Computed values

Hf2Ta3Nb3C8 (space group C2/m), Mn substituting for Hf, 1 in 4
functional: r2SCAN
lattice constant a: 11.00 Å
lattice constant b: 6.347 Å
lattice constant c: 6.375 Å
mean distance from the doped site to its 6 nearest neighbours: 2.236 Å
change in volume per atom: -0.996 %

lithium niobite (space group P6_3/mmc), Mn substituting for Li (Mn_Li), 1 in 8
functional: r2SCAN
lattice constant a: 2.909 Å
lattice constant c: 10.58 Å
mean distance from the doped site to its 6 nearest neighbours: 2.143 Å
change in volume per atom: 1.786 %

Cu6Zn3Sn3S8Se4 (space group Cm)
functional: r2SCAN
lattice constant a: 7.804 Å
lattice constant b: 7.748 Å
lattice constant c: 17.01 Å

TlCr5Se8 (space group P-1), Ti substituting for Cr (Ti_Cr) (site 1 of 3), 1 in 10
functional: r2SCAN
lattice constant a: 3.668 Å
lattice constant b: 9.142 Å
lattice constant c: 9.679 Å
mean distance from the doped site to its 6 nearest neighbours: 2.572 Å
change in volume per atom: 1.276 %

Ti7Sn4 (space group C2/m)
functional: r2SCAN
lattice constant a: 9.875 Å
lattice constant b: 5.700 Å
lattice constant c: 8.101 Å

Y4O (space group Pm-3m), F substituting for O, 1 in 8
functional: r2SCAN
lattice constant a: 4.985 Å
mean distance from the doped site to its 6 nearest neighbours: 2.621 Å
change in volume per atom: 1.112 %

BeCdSe2 (space group Pna2_1)
functional: r2SCAN
lattice constant a: 6.788 Å
lattice constant b: 8.030 Å
lattice constant c: 6.524 Å

Zr10Si7 (space group P-31m), Sn substituting for Si (6-fold site), 1 in 21
functional: r2SCAN
lattice constant a: 8.130 Å
lattice constant c: 5.681 Å
mean distance from the doped site to its 6 nearest neighbours: 2.739 Å
change in volume per atom: 0.987 %

β-germanium nitride (space group P6_3/m), Ni substituting for Ge (Ni_Ge), 1 in 18
functional: r2SCAN
lattice constant a: 8.054 Å
lattice constant c: 3.083 Å
mean distance from the doped site to its 4 nearest neighbours: 1.863 Å
change in volume per atom: 0.448 %

HfPtGe (space group Pnma), Ga substituting for Ge, 1 in 8
functional: r2SCAN
lattice constant a: 6.610 Å
lattice constant b: 3.962 Å
lattice constant c: 7.670 Å
mean distance from the doped site to its 9 nearest neighbours: 2.689 Å
change in volume per atom: 0.073 %

MgZn2Se2Te (space group Cm)
functional: r2SCAN
lattice constant a: 7.220 Å
lattice constant b: 12.63 Å
lattice constant c: 4.163 Å
density: 4.715 g/cm³
mean distance to the nearest neighbour: 2.506 Å
mean distance from Te to its 4 nearest neighbours: 2.691 Å

Ag2AsOF5 (space group Imm2)
functional: HSE06
lattice constant a: 6.358 Å
lattice constant b: 7.854 Å
lattice constant c: 6.505 Å

Pb4Hf3TiO12 (space group Pm), Al substituting for Pb (Al_Pb) (site 3 of 3), 1 in 8
functional: HSE06
lattice constant a: 4.172 Å
lattice constant b: 11.48 Å
lattice constant c: 5.831 Å
mean distance from the doped site to its 3 nearest neighbours: 1.821 Å
change in volume per atom: -0.077 %

Nb2Ir9Rh (space group P4/mmm), Au substituting for Ir (Au_Ir) (site 2 of 4), 11.1% Au
functional: r2SCAN
lattice constant a: 3.890 Å
lattice constant c: 11.77 Å
mean distance from the doped site to its 12 nearest neighbours: 2.807 Å
change in volume per atom: 1.667 %

pyrite-type palladium diselenide
functional: r2SCAN
lattice constant a: 6.237 Å
density: 7.236 g/cm³
mean distance to the nearest neighbour: 2.468 Å
mean distance from Se to its 4 nearest neighbours: 2.561 Å
experiment: PdSe2 (distorted pyrite-type orthorhombic, Pbca): density = 6.77 g/cm³

lanthanum monoxide, thin (110)-oriented layer, about 10 Å thick
functional: PBEsol
lattice constant a: 7.400 Å
lattice constant b: 10.46 Å
mean distance to the nearest neighbour: 2.256 Å
height between the outermost atoms: 8.863 Å

rock-salt GaTe (space group Fm-3m)
functional: r2SCAN
lattice constant a: 5.865 Å

Ti4AuGa3 (space group P4/mmm), Ge substituting for Ga (Ge_Ga) (site 2 of 2), 1 in 12
functional: r2SCAN
lattice constant a: 2.817 Å
lattice constant c: 15.84 Å
mean distance from the doped site to its 12 nearest neighbours: 2.789 Å
change in volume per atom: -0.036 %

Y3Ga (space group Cmmm)
functional: r2SCAN
lattice constant a: 4.997 Å
lattice constant b: 4.986 Å
lattice constant c: 9.111 Å
density: 4.923 g/cm³
mean distance to the nearest neighbour: 3.200 Å
mean distance from Ga to its 8 nearest neighbours: 3.093 Å

In3Al3NP5 (space group P3m1)
functional: r2SCAN
lattice constant a: 3.912 Å
lattice constant c: 19.27 Å

Hf9Zr3N5F (space group Cm), middle pair
functional: r2SCAN
lattice constant a: 11.83 Å
lattice constant b: 9.750 Å
lattice constant c: 11.25 Å
shortest distance between the two F atoms: 5.173 Å

NaCr3O8 (space group C2/m), P substituting for O (P_O) (site 3 of 3), 1 in 24
functional: r2SCAN
lattice constant a: 8.529 Å
lattice constant b: 5.535 Å
lattice constant c: 7.037 Å
mean distance from the doped site to its nearest neighbour: 2.198 Å
change in volume per atom: 5.943 %

Au7Zn (space group Fm-3m), Hg substituting for Zn (Hg_Zn), 1 in 4
functional: r2SCAN
lattice constant a: 8.219 Å
mean distance from the doped site to its 12 nearest neighbours: 2.978 Å
change in volume per atom: 1.188 %

lacunar spinel V4AlS8 (space group F-43m)
functional: r2SCAN
remark: doubtful: the cells may be in different spin or electronic states, so their differences needn't come from the stated change
lattice constant a: 9.634 Å
experiment: a = 9.688 Å (single crystal, single-crystal X-ray diffraction)